Relaxed structures from a DFT study of Rh on Ce's site in CeO2 (Fm-3m)

They can include metastable forms and reference structures, such as a clean host or a free molecule. Learned potentials proposed many of the starting structures, and made any amorphous part.

A periodic cell (Ce38O78Rh, atomic moments summing to 1 μB), relaxed in r2SCAN:
117
Lattice="-8.1565 5.4377 8.1565 -8.1565 -8.1565 5.4377 8.1565 5.4377 8.1565" pbc="T T T"
O -1.567 -1.573 1.567
Ce -2.713 -0.047 2.713
O -1.364 1.364 4.018
O 1.363 1.36 3.985
O -4.084 -4.083 4.072
O -4.077 -1.37 4.078
O -4.089 1.356 4.084
O -1.343 -1.352 4.167
Ce -5.435 -5.435 5.4
Ce -5.435 0.016 5.431
Ce 0 -0.005 5.425
Ce -2.722 2.714 5.421
Ce 2.736 2.724 5.419
Ce -2.719 -2.721 5.456
O -6.869 -6.868 6.583
O -6.785 -4.098 6.797
O -4.064 -4.07 6.804
O -4.078 -1.354 6.798
O -1.353 -1.358 6.845
O -6.797 -1.343 6.791
O -6.803 1.436 6.796
O -4.094 1.368 6.798
O -1.365 1.357 6.765
O 1.354 1.361 6.753
O -4.109 4.071 6.781
O -1.365 4.078 6.787
O 1.381 4.074 6.79
O 4.13 4.071 6.778
O -6.868 4.283 6.864
Ce -8.149 -5.483 8.107
Ce -0.007 2.722 8.143
Ce -5.483 2.764 8.145
Ce -5.425 -2.719 8.162
Ce -8.155 -0.002 8.154
Ce -2.727 0.008 8.161
O -7.046 4.189 9.396
O -9.5 -4.098 9.496
O -6.785 -4.082 9.505
O -4.062 -4.075 9.515
O -9.508 -1.399 9.505
O -4.073 -1.358 9.527
O -6.794 -1.34 9.508
O -9.491 1.269 9.5
O -6.779 1.408 9.52
O -4.078 1.371 9.51
O -1.358 1.374 9.494
O 1.372 1.365 9.489
O -4.179 4.081 9.503
O -1.413 4.086 9.507
O 1.309 4.086 9.507
O 3.991 4.095 9.494
O -1.365 -1.352 9.562
Ce -5.483 5.438 10.82
Ce -8.146 -2.731 10.858
Ce -2.669 -2.713 10.921
Ce -10.864 -0.013 10.87
Ce -5.423 0.012 10.866
Ce 0.031 0.002 10.866
Ce -8.194 2.718 10.871
Ce -2.732 2.711 10.87
Ce 2.71 2.729 10.866
Ce -0.006 5.449 10.879
O -12.175 -1.369 12.235
O -9.476 -1.366 12.23
O -6.751 -1.366 12.23
O -3.989 -1.359 12.234
O -6.795 1.343 12.245
O -4.072 1.348 12.226
O -1.37 1.328 12.219
O -9.525 1.356 12.248
O 1.347 1.418 12.229
O -6.781 4.069 12.166
O -4.075 4.079 12.212
O -1.354 4.065 12.23
O 1.358 4.104 12.233
O -4.088 6.795 12.224
O -1.365 6.802 12.231
O 1.35 6.814 12.242
O -1.15 -1.432 12.309
Ce -10.879 -2.715 13.584
Ce -5.431 -2.721 13.589
Ce -8.144 -0.001 13.595
Ce -2.67 -0.047 13.588
Ce -5.425 2.711 13.576
Ce 0.006 2.718 13.582
Ce -2.724 5.44 13.577
Ce 0.004 8.199 13.633
O -1.244 -1.61 14.838
O -9.523 -1.356 14.947
O -1.348 1.269 14.942
O -4.059 1.353 14.938
O -6.796 4.077 14.904
O -4.072 4.073 14.938
O -1.353 4.059 14.945
O -4.087 6.788 14.939
O -1.366 6.831 14.938
O -12.264 -1.352 14.958
O -6.778 -1.359 14.95
O -4.025 -1.349 14.958
O -9.503 1.358 14.99
O -6.786 1.361 14.968
O -1.244 9.624 15.199
Ce -10.882 -0.005 16.323
Ce -5.426 0.002 16.313
Ce -8.148 2.725 16.317
Ce -2.714 2.7 16.306
Ce -5.429 5.44 16.285
Ce -2.713 8.155 16.35
O -6.799 4.079 17.602
O -6.786 1.356 17.705
O -4.062 1.358 17.654
O -4.072 4.084 17.657
O -4.068 6.802 17.673
O -9.511 1.36 17.766
Ce -5.436 2.752 19.024
O -6.67 4.204 20.258
Rh -8.122 2.75 21.714

A periodic cell (Ce38O78Rh, charge +2, atomic moments summing to 2.8 μB), relaxed in r2SCAN:
117
Lattice="-8.1565 5.4377 8.1565 -8.1565 -8.1565 5.4377 8.1565 5.4377 8.1565" pbc="T T T"
O -1.626 -1.651 1.629
Ce -2.766 -0.09 2.77
O -1.352 1.364 4.028
O 1.385 1.38 4.02
O -4.093 -4.096 4.103
O -4.093 -1.411 4.094
O -4.08 1.311 4.079
O -1.358 -1.357 4.205
Ce -5.405 -5.416 5.445
Ce -5.44 -0.039 5.438
Ce 0 0.002 5.431
Ce -2.689 2.693 5.421
Ce 2.756 2.729 5.45
Ce -2.716 -2.736 5.486
O -6.534 3.792 6.531
O -6.945 -6.662 6.646
O -6.774 -4.053 6.815
O -4.065 -4.092 6.818
O -6.807 -1.404 6.795
O -4.075 -1.367 6.813
O -6.805 1.236 6.803
O -1.354 1.347 6.77
O -4.079 1.351 6.784
O 1.362 1.358 6.766
O -3.957 4.078 6.791
O -1.285 4.075 6.794
O 1.456 4.078 6.802
O 4.26 4.083 6.807
O -1.348 -1.365 6.871
Ce -5.425 2.685 8.069
Ce 0.005 2.722 8.141
Ce -8.145 -5.406 8.187
Ce -5.434 -2.711 8.167
Ce -8.159 -0.013 8.16
Ce -2.716 0.003 8.161
Ce 2.732 5.438 8.162
O -7.17 4.456 9.145
O -9.498 -4.09 9.512
O -6.789 -4.065 9.53
O -4.06 -4.057 9.54
O -9.51 -1.419 9.517
O -4.063 -1.36 9.539
O -6.787 -1.301 9.519
O -9.515 1.228 9.526
O -4.072 1.354 9.498
O -1.349 1.359 9.502
O 1.359 1.36 9.498
O -6.8 1.505 9.514
O -4.247 4.084 9.511
O -1.443 4.077 9.507
O 1.291 4.075 9.513
O 3.956 4.071 9.518
O -1.364 -1.351 9.594
Ce -0.008 0.026 10.843
Ce -8.143 -2.714 10.884
Ce -2.712 -2.674 10.89
Ce -10.887 -0.045 10.888
Ce -5.448 0.033 10.864
Ce -8.244 2.681 10.897
Ce -2.748 2.737 10.868
Ce 2.692 2.694 10.874
Ce -0.02 5.418 10.868
Ce -5.453 5.474 10.861
O -6.802 4.086 12.087
O -12.283 -1.365 12.228
O -9.527 -1.371 12.242
O -6.777 -1.359 12.24
O -4.025 -1.335 12.226
O 1.346 1.241 12.23
O -6.824 1.351 12.223
O -4.101 1.377 12.225
O -1.393 1.411 12.208
O 1.343 4.015 12.233
O -4.093 4.116 12.217
O -1.373 4.092 12.236
O -4.074 6.809 12.244
O -1.347 6.792 12.23
O 1.366 6.767 12.232
O -9.538 1.35 12.269
O -1.207 -1.214 12.394
Ce -10.885 -2.72 13.588
Rh 0.01 -2.38 13.606
Ce -8.15 -0.008 13.606
Ce -2.745 0.034 13.585
Ce -5.45 2.728 13.568
Ce -0.006 2.709 13.592
Ce -2.72 5.447 13.595
Ce 0.09 8.109 13.576
O -1.285 -1.721 14.891
O -6.781 -1.373 14.95
O -1.357 1.266 14.95
O -6.791 1.357 14.909
O -4.076 1.372 14.928
O -6.798 4.074 14.915
O -4.08 4.08 14.938
O -1.362 4.082 14.948
O -12.285 -1.353 14.975
O -9.533 -1.363 14.958
O -4.026 -1.349 14.952
O -9.503 1.351 15.037
O -4.086 6.79 14.977
O -1.362 6.925 14.962
O -0.946 9.897 15.373
Ce -5.424 -0.024 16.283
Ce -8.141 2.716 16.326
Ce -2.714 2.715 16.307
Ce -5.437 5.421 16.3
Ce -10.864 0.002 16.353
Ce -2.735 8.112 16.408
O -6.793 1.35 17.561
O -4.057 1.315 17.647
O -4.063 4.042 17.647
O -6.786 4.085 17.696
O -4.083 6.776 17.696
O -9.511 1.361 17.851
Ce -5.392 2.627 18.981
O -6.866 3.713 20.453

A periodic cell (Ce38O78Rh, charge +5, atomic moments summing to 1.9 μB), relaxed in r2SCAN:
117
Lattice="-8.1565 5.4377 8.1565 -8.1565 -8.1565 5.4377 8.1565 5.4377 8.1565" pbc="T T T"
Ce -2.797 0.047 2.771
O -1.359 -1.366 3.895
O -1.368 1.411 3.97
O 1.379 1.381 4.023
O -4.024 -4.029 4.088
O -4.097 -1.324 4.079
O -4.084 1.366 4.091
Ce -2.688 -2.682 5.433
Ce -5.454 -0.002 5.437
Ce 0.019 0.014 5.408
Ce -2.718 2.731 5.433
Ce 2.694 2.729 5.434
O -7.109 -6.891 5.507
Ce -5.296 -5.294 5.496
O -1.337 -1.349 6.691
O -1.354 1.368 6.723
O 1.35 1.354 6.748
O -6.768 -4.027 6.798
O -4.034 -4.035 6.804
O -6.808 -1.287 6.804
O -4.075 -1.347 6.788
O -4.073 1.358 6.798
O -6.791 1.504 6.816
O 4.005 4.041 6.772
O -4.174 4.06 6.792
O -1.42 4.095 6.799
O 1.317 4.091 6.795
O -6.812 -6.779 6.885
Ce -2.715 -0.002 8.102
Ce -0.008 2.752 8.11
Ce -8.158 -5.335 8.229
Ce -5.446 -2.668 8.165
Ce -8.158 0.026 8.177
Ce -5.366 2.645 8.162
Ce -2.743 5.444 8.176
Ce 2.722 5.426 8.152
O -8.083 4.178 9.212
O -1.387 -1.336 9.409
O -6.817 -4.054 9.519
O -4.085 -4.072 9.5
O -9.507 -4.021 9.522
O -4.092 -1.359 9.515
O -9.52 -1.268 9.525
O -6.808 -1.341 9.524
O -4.078 1.356 9.5
O -1.376 1.389 9.466
O 1.328 1.389 9.461
O 4.257 4.047 9.521
O -6.706 4.081 9.523
O -4.11 4.073 9.544
O -1.36 4.093 9.511
O 1.433 4.08 9.516
O -6.79 1.35 9.554
O -9.557 1.515 9.569
Ce -0.048 0.118 10.74
Ce -2.782 -2.728 10.812
Ce -8.171 -2.676 10.898
Ce -10.886 0.004 10.883
Ce -5.423 -0.016 10.885
Ce -2.716 2.721 10.875
Ce 2.724 2.712 10.874
Ce 0.006 5.417 10.881
Ce -8.093 2.581 11.029
Ce -5.337 5.443 10.98
O -1.151 -1.433 12.036
O -4.008 -1.38 12.232
O -12.4 -1.325 12.23
O 1.406 1.206 12.194
O -4.059 1.339 12.236
O -1.359 1.335 12.206
O 1.362 3.994 12.24
O -1.342 4.056 12.243
O -9.583 -1.362 12.254
O -6.784 -1.371 12.253
O -9.476 1.332 12.298
O -6.763 1.322 12.288
O -6.766 4.064 12.288
O -4.048 4.072 12.254
O -4.053 6.784 12.263
O -1.342 6.8 12.254
O 1.343 6.762 12.259
Rh -0.35 -2.724 13.237
Ce -2.731 -0.015 13.566
Ce -5.408 2.698 13.645
Ce 0.009 2.697 13.586
Ce -2.687 5.404 13.604
Ce -0.015 8.153 13.588
Ce -8.155 -0.033 13.654
O -1.444 -1.798 14.594
O -1.349 1.221 14.95
O -4.053 1.345 14.939
O -9.52 -1.367 14.973
O -6.796 -1.377 14.966
O -12.225 -1.335 14.981
O -4.083 -1.348 14.973
O -9.495 1.367 15.02
O -6.789 1.356 14.987
O -1.34 4.022 14.96
O -6.799 4.072 15.035
O -4.069 4.064 14.965
O -4.098 6.759 14.963
O -1.371 6.787 14.963
O -1.535 9.565 15.159
Ce -10.846 -0.003 16.338
Ce -5.449 -0.011 16.311
Ce -8.157 2.712 16.323
Ce -2.717 2.725 16.303
Ce -5.46 5.415 16.311
Ce -2.839 8.035 16.271
O -6.773 1.32 17.688
O -4.064 1.356 17.666
O -4.066 4.046 17.665
O -4.129 6.75 17.678
O -9.513 1.362 17.765
O -6.796 4.086 17.86
Ce -5.378 2.675 18.959
O -7.132 1.786 20.325

A periodic cell (Ce38O78Rh, charge +4, atomic moments summing to 1 μB), relaxed in r2SCAN:
117
Lattice="-8.1565 5.4377 8.1565 -8.1565 -8.1565 5.4377 8.1565 5.4377 8.1565" pbc="T T T"
Ce -2.785 0.064 2.754
O -1.357 -1.365 3.899
O -1.368 1.41 3.995
O 1.373 1.374 4.037
O -4.023 -4.025 4.087
O -4.096 -1.32 4.08
O -4.082 1.375 4.091
Ce -2.692 -2.678 5.43
Ce -5.452 0.005 5.436
Ce 0.017 0.015 5.413
Ce -2.72 2.732 5.436
Ce 2.686 2.732 5.432
O -7.115 -6.81 5.516
Ce -5.307 -5.3 5.5
O -1.34 -1.347 6.696
O -1.356 1.369 6.74
O -6.774 -4.015 6.796
O -4.038 -4.032 6.808
O -6.807 -1.281 6.807
O -4.076 -1.343 6.791
O -4.076 1.363 6.801
O 1.348 1.356 6.756
O -6.792 1.502 6.82
O 3.981 4.05 6.775
O -4.172 4.063 6.801
O -1.423 4.095 6.801
O 1.303 4.092 6.795
O -6.786 -6.763 6.915
Ce -2.719 0 8.112
Ce -0.011 2.752 8.117
Ce -8.169 -5.363 8.199
Ce -5.447 -2.671 8.17
Ce -8.158 0.028 8.177
Ce -5.38 2.658 8.164
Ce -2.743 5.448 8.179
Ce 2.715 5.431 8.155
O -8.084 4.199 9.232
O -1.384 -1.332 9.416
O -6.822 -4.061 9.513
O -4.086 -4.072 9.506
O -9.514 -4.026 9.52
O -4.092 -1.356 9.521
O -9.521 -1.269 9.526
O -6.808 -1.343 9.526
O -4.082 1.36 9.503
O -1.379 1.39 9.477
O 1.327 1.392 9.465
O -6.696 4.087 9.545
O -4.104 4.074 9.547
O -1.358 4.096 9.515
O 1.433 4.085 9.519
O 4.263 4.058 9.516
O -6.791 1.35 9.555
O -9.552 1.519 9.567
Ce -2.77 -2.734 10.834
Ce -0.052 0.116 10.76
Ce -8.174 -2.683 10.892
Ce -10.888 0.01 10.88
Ce -5.418 -0.015 10.889
Ce -2.719 2.72 10.882
Ce 2.728 2.719 10.875
Ce 0.004 5.427 10.887
Ce -8.092 2.591 11.023
Ce -5.341 5.447 10.979
O -1.159 -1.419 12.059
O -4.009 -1.382 12.24
O -12.395 -1.322 12.231
O 1.41 1.226 12.189
O -4.059 1.338 12.241
O -1.356 1.344 12.214
O 1.361 4.005 12.242
O -1.343 4.064 12.245
O -9.583 -1.361 12.253
O -6.786 -1.37 12.251
O -9.478 1.336 12.294
O -6.763 1.323 12.287
O -6.768 4.061 12.302
O -4.049 4.071 12.259
O -4.058 6.789 12.263
O -1.348 6.806 12.255
O 1.346 6.767 12.259
Rh -0.337 -2.72 13.248
Ce -2.714 -0.035 13.583
Ce -5.406 2.696 13.648
Ce 0.008 2.704 13.59
Ce -2.689 5.41 13.608
Ce -0.024 8.174 13.607
Ce -8.159 -0.029 13.651
O -1.458 -1.73 14.666
O 1.039 9.913 14.9
O -9.521 -1.362 14.973
O -6.81 -1.371 14.967
O -12.213 -1.336 14.982
O -4.112 -1.343 14.976
O -1.354 1.245 14.953
O -4.056 1.348 14.951
O -9.498 1.371 15.012
O -6.793 1.36 14.985
O -1.342 4.026 14.962
O -6.798 4.076 15.047
O -4.071 4.069 14.968
O -4.096 6.768 14.961
O -1.368 6.773 14.964
O -1.54 9.525 15.103
Ce -10.847 0.003 16.339
Ce -5.455 -0.006 16.317
Ce -8.161 2.716 16.326
Ce -2.72 2.726 16.308
Ce -5.456 5.424 16.319
Ce -2.824 8.062 16.254
O -6.78 1.33 17.686
O -9.514 1.369 17.746
O -4.072 1.362 17.678
O -4.07 4.053 17.669
O -4.126 6.76 17.676
O -6.798 4.092 17.874
Ce -5.393 2.674 18.977

A periodic cell (Ce38O78Rh, charge +7, atomic moments summing to 1.8 μB), relaxed in r2SCAN with forces of up to 0.19 eV/Å left:
117
Lattice="-8.1565 5.4377 8.1565 -8.1565 -8.1565 5.4377 8.1565 5.4377 8.1565" pbc="T T T"
Ce -2.819 0.031 2.803
O -1.348 -1.364 3.895
O -1.371 1.415 3.961
O 1.387 1.383 3.968
O -4.013 -4.018 4.081
O -4.095 -1.322 4.083
O -4.093 1.359 4.101
Ce -2.677 -2.679 5.442
Ce -5.459 -0.014 5.443
Ce 0.021 0.011 5.404
Ce -2.719 2.727 5.438
Ce 2.69 2.729 5.437
O -7.08 -6.962 5.454
Ce -5.252 -5.262 5.472
O -1.331 -1.35 6.695
O 1.346 1.349 6.723
O -1.354 1.364 6.713
O -6.847 -6.777 6.757
O -6.761 -4.06 6.805
O -4.019 -4.029 6.794
O -6.809 -1.294 6.805
O -4.075 -1.349 6.785
O -4.07 1.353 6.805
O -6.791 1.524 6.824
O 3.996 4.034 6.768
O -4.191 4.056 6.794
O -1.433 4.093 6.802
O 1.312 4.088 6.798
Ce -2.705 -0.013 8.097
Ce -0.012 2.752 8.1
Ce -5.455 -2.667 8.157
Ce -8.155 0.027 8.185
Ce -5.325 2.609 8.168
Ce -2.745 5.441 8.178
Ce 2.722 5.421 8.151
Ce -8.168 -5.301 8.273
O -8.141 4.145 9.149
O -1.387 -1.345 9.415
O -4.103 -4.083 9.485
O -9.505 -4.019 9.528
O -6.828 -4.043 9.53
O -4.103 -1.364 9.504
O -9.516 -1.263 9.527
O -6.81 -1.323 9.526
O -4.062 1.344 9.501
O -1.368 1.384 9.458
O 1.33 1.386 9.452
O 4.253 4.039 9.526
O -6.833 4.124 9.486
O -1.381 4.085 9.512
O 1.425 4.074 9.516
O -6.775 1.383 9.571
O -9.549 1.518 9.574
O -4.154 4.064 9.556
Ce -0.04 0.125 10.718
Ce -2.825 -2.733 10.774
Ce -8.172 -2.664 10.914
Ce -10.873 0.002 10.882
Ce -5.429 -0.02 10.892
Ce -2.706 2.712 10.876
Ce 2.723 2.711 10.867
Ce 0.007 5.396 10.876
Ce -5.287 5.433 11.031
Ce -8.101 2.555 11.06
O -1.187 -1.447 12.018
O -4.016 -1.377 12.229
O -12.387 -1.324 12.228
O 1.409 1.174 12.197
O -4.062 1.343 12.237
O -1.358 1.32 12.2
O -1.334 4.039 12.246
O 1.366 3.973 12.242
O -9.582 -1.365 12.263
O -6.785 -1.374 12.261
O -9.473 1.325 12.308
O -6.769 1.314 12.313
O -6.746 4.061 12.265
O -4.035 4.071 12.262
O 1.333 6.747 12.262
O -4.046 6.77 12.275
O -1.341 6.782 12.254
Rh -0.433 -2.751 13.171
Ce -2.76 0.012 13.556
Ce 0.01 2.684 13.585
Ce -2.675 5.39 13.62
Ce -0.027 8.102 13.552
Ce -8.153 -0.045 13.672
Ce -5.414 2.694 13.657
O -1.413 -1.859 14.552
O -4.054 1.339 14.933
O -9.527 -1.377 14.977
O -6.779 -1.385 14.975
O -4.042 -1.353 14.978
O -12.254 -1.337 14.993
O -1.346 1.201 14.951
O -6.782 1.348 15.021
O -9.49 1.362 15.025
O -1.334 4.012 14.963
O -6.801 4.066 15.022
O -4.067 4.056 14.968
O -4.102 6.752 14.968
O -1.37 6.781 14.966
O -1.578 9.557 15.114
Ce -10.844 -0.007 16.333
Ce -5.445 -0.02 16.318
Ce -8.158 2.702 16.33
Ce -2.709 2.727 16.296
Ce -5.464 5.409 16.3
Ce -2.863 8.01 16.282
O -6.77 1.309 17.738
O -4.055 1.356 17.657
O -4.057 4.043 17.66
O -4.129 6.741 17.677
O -9.521 1.343 17.758
O -6.789 4.082 17.847
Ce -5.336 2.691 18.93
O -7.182 1.884 20.335

A periodic cell (Ce38O78Rh, charge +7, atomic moments summing to 1.9 μB), relaxed in r2SCAN:
117
Lattice="-8.1565 5.4377 8.1565 -8.1565 -8.1565 5.4377 8.1565 5.4377 8.1565" pbc="T T T"
Ce -2.826 0.033 2.804
O -1.353 -1.368 3.891
O -1.372 1.414 3.956
O 1.388 1.384 3.983
O -4.018 -4.022 4.082
O -4.098 -1.324 4.084
O -4.095 1.359 4.101
Ce -2.682 -2.681 5.443
Ce -5.463 -0.015 5.441
Ce 0.021 0.011 5.401
Ce -2.715 2.728 5.433
Ce 2.69 2.732 5.439
O -7.056 -6.989 5.49
Ce -5.26 -5.267 5.477
O -1.33 -1.352 6.691
O 1.347 1.349 6.729
O -1.352 1.363 6.71
O -6.846 -6.771 6.802
O -6.763 -4.049 6.803
O -4.022 -4.032 6.796
O -4.074 -1.351 6.786
O -6.809 -1.287 6.806
O -4.065 1.347 6.801
O -6.788 1.531 6.823
O 3.996 4.037 6.77
O -4.192 4.051 6.79
O -1.433 4.092 6.801
O 1.312 4.089 6.798
Ce -2.699 -0.019 8.096
Ce -0.012 2.752 8.1
Ce -5.452 -2.665 8.159
Ce -8.154 0.03 8.184
Ce -5.308 2.595 8.161
Ce -2.747 5.441 8.176
Ce 2.721 5.422 8.153
Ce -8.163 -5.299 8.271
O -8.135 4.149 9.17
O -1.384 -1.346 9.411
O -4.098 -4.081 9.489
O -9.504 -4.017 9.528
O -6.824 -4.04 9.529
O -4.099 -1.366 9.507
O -9.517 -1.261 9.526
O -6.809 -1.321 9.527
O -4.056 1.34 9.497
O -1.366 1.384 9.456
O 1.332 1.386 9.453
O 4.249 4.041 9.528
O -6.841 4.098 9.493
O -1.385 4.085 9.511
O 1.423 4.073 9.516
O -6.771 1.384 9.57
O -9.546 1.521 9.575
O -4.163 4.063 9.553
Ce -0.039 0.126 10.714
Ce -2.817 -2.734 10.781
Ce -8.172 -2.663 10.913
Ce -10.88 -0.002 10.882
Ce -5.427 -0.022 10.891
Ce -2.706 2.713 10.876
Ce 2.721 2.709 10.867
Ce 0.005 5.396 10.876
Ce -5.284 5.445 11.028
Ce -8.109 2.539 11.074
O -1.178 -1.436 12.015
O -4.014 -1.374 12.229
O -12.391 -1.327 12.225
O 1.406 1.171 12.199
O -4.065 1.347 12.235
O -1.362 1.323 12.2
O -1.336 4.041 12.246
O 1.364 3.971 12.242
O -9.585 -1.368 12.262
O -6.785 -1.375 12.26
O -9.48 1.318 12.312
O -6.771 1.308 12.314
O -6.75 4.061 12.254
O -4.036 4.076 12.261
O 1.332 6.745 12.262
O -4.047 6.774 12.272
O -1.342 6.784 12.254
Rh -0.414 -2.726 13.172
Ce -0.027 8.109 13.548
Ce -2.765 0.015 13.556
Ce 0.01 2.685 13.585
Ce -2.674 5.393 13.62
Ce -8.154 -0.05 13.674
Ce -5.415 2.697 13.654
O -1.426 -1.874 14.543
O -1.348 1.197 14.95
O -4.055 1.343 14.93
O -9.528 -1.378 14.977
O -6.784 -1.387 14.975
O -4.052 -1.35 14.977
O -12.248 -1.338 14.99
O -6.784 1.349 15.012
O -9.491 1.361 15.025
O -1.334 4.013 14.963
O -6.799 4.068 15.015
O -4.066 4.058 14.966
O -4.1 6.755 14.966
O -1.369 6.785 14.966
O -1.571 9.565 15.134
Ce -10.844 -0.004 16.333
Ce -5.448 -0.019 16.315
Ce -8.155 2.702 16.326
Ce -2.708 2.727 16.295
Ce -5.463 5.41 16.299
Ce -2.862 8.017 16.28
O -6.767 1.307 17.72
O -4.053 1.355 17.655
O -4.058 4.042 17.658
O -4.128 6.741 17.675
O -9.518 1.345 17.759
O -6.787 4.081 17.843
Ce -5.339 2.687 18.924
O -7.198 1.895 20.311

A periodic cell (Ce38O78Rh, charge +6, atomic moments summing to 2.8 μB), relaxed in r2SCAN:
117
Lattice="-8.1565 5.4377 8.1565 -8.1565 -8.1565 5.4377 8.1565 5.4377 8.1565" pbc="T T T"
Ce -2.812 0.036 2.802
O -1.362 -1.364 3.905
O -1.376 1.416 3.965
O 1.378 1.388 4.015
O -4.021 -4.022 4.09
O -4.098 -1.321 4.086
O -4.092 1.363 4.098
Ce -2.681 -2.682 5.442
Ce -5.458 -0.005 5.446
Ce 0.019 0.015 5.41
Ce -2.72 2.731 5.44
Ce 2.695 2.729 5.439
O -7.007 -7.029 5.532
Ce -5.277 -5.278 5.49
O -1.334 -1.35 6.699
O -1.354 1.368 6.72
O 1.348 1.352 6.747
O -6.767 -4.025 6.804
O -4.029 -4.034 6.804
O -6.81 -1.279 6.808
O -4.076 -1.348 6.79
O -4.071 1.354 6.803
O -6.793 1.524 6.817
O 4.007 4.038 6.775
O -4.187 4.06 6.789
O -1.427 4.095 6.804
O 1.317 4.092 6.801
O -6.832 -6.75 6.87
Ce -2.711 -0.006 8.102
Ce -0.008 2.753 8.108
Ce -5.449 -2.664 8.165
Ce -8.158 0.029 8.183
Ce -5.348 2.628 8.175
Ce -2.745 5.444 8.179
Ce 2.726 5.423 8.155
Ce -8.162 -5.307 8.263
O -8.083 4.176 9.233
O -1.387 -1.341 9.416
O -4.088 -4.073 9.499
O -9.506 -4.014 9.53
O -6.819 -4.047 9.529
O -4.094 -1.362 9.515
O -9.518 -1.264 9.527
O -6.809 -1.337 9.527
O -4.072 1.35 9.505
O -1.372 1.386 9.463
O 1.327 1.387 9.466
O 4.26 4.043 9.531
O -6.705 4.077 9.508
O -4.109 4.07 9.547
O -1.359 4.09 9.513
O 1.436 4.077 9.519
O -6.789 1.348 9.56
O -9.559 1.517 9.573
Ce -0.046 0.119 10.729
Ce -2.797 -2.728 10.8
Ce -8.17 -2.667 10.909
Ce -10.878 0.005 10.887
Ce -5.427 -0.018 10.889
Ce -2.712 2.721 10.876
Ce 2.723 2.711 10.876
Ce 0.007 5.406 10.878
Ce -8.093 2.575 11.038
Ce -5.332 5.438 10.991
O -1.141 -1.451 12.038
O -4.003 -1.376 12.233
O -12.391 -1.321 12.223
O 1.405 1.176 12.204
O -4.061 1.343 12.24
O -1.361 1.325 12.205
O -1.342 4.049 12.246
O 1.362 3.979 12.244
O -9.579 -1.361 12.26
O -6.78 -1.371 12.259
O -9.473 1.332 12.305
O -6.764 1.322 12.297
O -6.766 4.068 12.283
O -4.051 4.073 12.254
O -4.055 6.779 12.265
O -1.342 6.792 12.253
O 1.336 6.753 12.26
Rh -0.367 -2.739 13.228
Ce -2.753 0.01 13.561
Ce -5.414 2.701 13.649
Ce 0.009 2.694 13.588
Ce -2.688 5.4 13.608
Ce -0.02 8.123 13.562
Ce -8.154 -0.035 13.662
O -1.409 -1.839 14.563
O -4.055 1.345 14.936
O -9.522 -1.37 14.976
O -6.783 -1.38 14.971
O -4.052 -1.351 14.978
O -12.24 -1.334 14.981
O -1.35 1.208 14.953
O -9.494 1.365 15.028
O -6.788 1.353 15
O -1.34 4.018 14.961
O -6.801 4.07 15.033
O -4.07 4.062 14.964
O -4.101 6.755 14.967
O -1.374 6.792 14.962
O -1.551 9.582 15.178
Ce -10.849 -0.006 16.337
Ce -5.447 -0.014 16.312
Ce -8.157 2.706 16.328
Ce -2.712 2.73 16.299
Ce -5.463 5.413 16.307
Ce -2.853 8.02 16.283
O -6.768 1.311 17.706
O -4.058 1.358 17.66
O -4.061 4.045 17.66
O -4.132 6.747 17.68
O -9.516 1.352 17.773
O -6.792 4.082 17.855
Ce -5.349 2.685 18.939
O -7.174 1.856 20.321

A periodic cell (Ce19O40Rh, charge +1), relaxed in r2SCAN:
60
Lattice="-2.7188 5.4377 8.1565 8.1565 5.4377 2.7188 -8.1565 5.4377 -2.7188" pbc="T T T"
O -7.092 6.478 -1.609
O -4.204 6.835 -1.343
Ce -5.47 5.411 -0.009
Ce -0.02 5.456 -0.005
Ce -2.728 8.2 -0.021
Ce -2.746 2.771 0.072
O -1.073 9.841 1.109
O 1.34 3.918 1.344
O -6.811 6.844 1.259
O -1.378 6.972 1.344
O -4.105 4.091 1.359
O 4.074 4.088 1.364
O -1.37 4.248 1.394
O 1.359 6.647 1.351
O -4.089 6.811 1.404
O -3.985 9.515 1.364
O 1.595 9.252 1.588
Ce -0.068 2.732 2.733
Ce 2.715 5.419 2.726
Ce -2.748 5.504 2.736
Ce -5.461 8.175 2.711
Ce 0.034 8.186 2.708
Ce -2.729 10.957 2.712
O -1.411 9.525 3.977
O 1.379 4.119 4.076
O -1.375 6.817 4.055
O 1.32 6.831 4.076
O 3.986 6.792 4.066
O -6.904 9.498 4.06
O -4.148 9.552 4.077
O -1.378 12.237 4.149
O -4.102 12.27 4.078
O -1.376 4.081 4.176
O -4.105 6.837 4.168
O 1.317 9.57 4.164
O 6.581 7.059 4.271
O -9.693 9.698 4.356
Ce -0.023 5.476 5.424
Ce -2.723 8.198 5.407
Ce 2.679 8.176 5.446
Ce -5.475 10.875 5.431
Ce -0.019 10.903 5.437
Ce -2.771 13.609 5.445
O -1.462 6.764 6.739
O 1.302 6.789 6.795
O -4.071 9.472 6.802
O -1.375 9.542 6.755
O 1.321 9.497 6.84
O 4.044 9.547 6.779
O -6.729 9.563 6.786
O -4.146 12.248 6.788
O 1.351 12.216 6.757
O -1.391 12.329 6.817
O -3.959 6.661 7.034
Rh -2.755 5.468 7.948
Ce -0.065 8.119 8.133
Ce 2.683 10.85 8.147
Ce 0.019 13.572 8.218
O 4.116 9.593 9.474
O 1.418 12.265 9.504
